crystal	space group	case	functional	theoretical energy band gap [eV]	measured
Hg<sub>2</sub>Cd<sub>3</sub>S<sub>3</sub>Se<sub>2</sub>	Imm2, orthorhombic	-	HSE12	1.39	-
Mg<sub>4</sub>IrNiIn<sub>2</sub>	P-6m2, hexagonal	-	HSE06 hybrid DFT	0.00	-
Ir<sub>8</sub>Li<sub>3</sub>MgGe<sub>4</sub>	I4/mmm, tetragonal	-	HSE06 hybrid DFT	0.00	-
naphthalene (C<sub>10</sub>H<sub>8</sub>)	-	at 0.5 GPa	SCC-DFTB+LJ (tight binding)	3.49	C10H8 (P21/c) at ambient pressure: optical gap 3.9 eV (lowest singlet exciton)